Computed values

## CsCl-type HfOs
r²SCAN results
enthalpy of formation: -0.80 eV atom⁻¹
measured: formation enthalpy -93.4 kJ/mol

## intermetallic Ba3LaBi2 [Cmcm, orthorhombic]
GGA-PBE results
enthalpy of formation: -0.77 eV atom⁻¹

## intermetallic CaThIr [F-43m, cubic]
r2SCAN+rVV10 results
enthalpy of formation: -0.45 eV atom⁻¹

## AsTeI [P63mc, hexagonal]
vdW-DF3-opt2 results
enthalpy of formation: -0.12 eV atom⁻¹

## cesium lithium antimonide CsLi2Sb [P63/mmc, hexagonal]
r²SCAN results
enthalpy of formation: -0.70 eV atom⁻¹

## michenerite (BiPdTe)
r²SCAN results
enthalpy of formation: -0.35 eV atom⁻¹

## Cd(NH3)2I2 [Imma, orthorhombic]
r2SCAN+rVV10 results
enthalpy of formation: -0.53 eV atom⁻¹
measured: Cd(NH3)2I2 (phase not stated): formation enthalpy -104 kcal/mol (298 K)

## lutetium indium sulfide LuInS3 [R-3, rhombohedral]
HSE results
enthalpy of formation: -1.42 eV atom⁻¹

## barium lanthanum nickel carbide BaLaNi2C4 [Amm2, orthorhombic]
r²SCAN results
enthalpy of formation: -0.23 eV atom⁻¹

## Ra3SiO [Pnma, orthorhombic]
r2SCAN+rVV10 results
enthalpy of formation: -1.25 eV atom⁻¹

## Mo3Ge4Si2 [Pmmn]
r²SCAN results
enthalpy of formation: -0.23 eV atom⁻¹

## lanthanum bismuth oxide La2BiO2 [I4/mmm, tetragonal]
r2SCAN+rVV10 results
enthalpy of formation: -2.96 eV atom⁻¹

## Rb3Li5GeO6 [Cccm, orthorhombic]
r²SCAN results
enthalpy of formation: -1.87 eV atom⁻¹

## farringtonite tribasic magnesium phosphate [P21/c, monoclinic]
r²SCAN results
enthalpy of formation: -2.87 eV atom⁻¹
measured: formation enthalpy -3.014 eV/atom (powder, 298 K, tabulated thermochemical value)

## copper zirconium silicide Cu2ZrSi [Fm-3m, cubic]
GGA-PBE results
enthalpy of formation: -0.16 eV atom⁻¹

## thallium monotelluride (TlTe) [Fm-3m, cubic]
GGA-PBE results
enthalpy of formation: -0.15 eV atom⁻¹
measured: TlTe (I4/mcm): formation enthalpy -45 kJ/mol (at 298 K, by electromotive force measurements)

## tantalum arsenide Ta2As [P4/nmm, tetragonal]
r²SCAN results
enthalpy of formation: -0.41 eV atom⁻¹

## actinium rhodium boride AcRh3B2 [P6/mmm, hexagonal]
r²SCAN results
enthalpy of formation: -0.63 eV atom⁻¹

## rubidium gadolinium oxide Rb7GdO5 [P1, triclinic]
r²SCAN results
enthalpy of formation: -1.61 eV atom⁻¹

## TlPb2BrCl6 [P21/c, monoclinic]
r2SCAN+rVV10 results
enthalpy of formation: -1.16 eV atom⁻¹

## α-zinc borate phosphate
r²SCAN results
enthalpy of formation: -2.11 eV atom⁻¹

## manganese nickel antimonide Mn4Ni5Sb4 [R3m, rhombohedral]
r²SCAN results
enthalpy of formation: -0.32 eV atom⁻¹

## Ag2GeTe3 [Imm2, orthorhombic]
r2SCAN+rVV10 results
enthalpy of formation: -0.04 eV atom⁻¹

## thallium cadmium trichloride (TlCdCl3) [Pnma, orthorhombic]
r2SCAN+rVV10 results
enthalpy of formation: -1.38 eV atom⁻¹

## intermetallic Ni2IrZn2 [C2/m, monoclinic]
r²SCAN results
enthalpy of formation: -0.15 eV atom⁻¹

## sodium scandium bromide Na3ScBr6 [P-31c, trigonal]
HSE results
enthalpy of formation: -1.81 eV atom⁻¹

## rubidium actinium bismuth oxide Rb2Ac2Bi2O [I4/mmm, tetragonal]
r2SCAN+rVV10 results
enthalpy of formation: -1.47 eV atom⁻¹

## Pb2Al2O5 [C2]
HSE results
enthalpy of formation: -2.10 eV atom⁻¹

## barium strontium cadmium fluoride BaSrCdF6 [P3m1, trigonal]
r²SCAN results
enthalpy of formation: -3.59 eV atom⁻¹

## copper zinc telluride CuZnTe2 [P3m1, trigonal]
GGA-PBE results
enthalpy of formation: -0.18 eV atom⁻¹

## thallium tin fluoride TlSnF7 [P21, monoclinic]
r2SCAN+rVV10 results
enthalpy of formation: -2.42 eV atom⁻¹

## Sr2TeI2 [P-3m1]
rev-vdW-DF2 results
enthalpy of formation: -1.75 eV atom⁻¹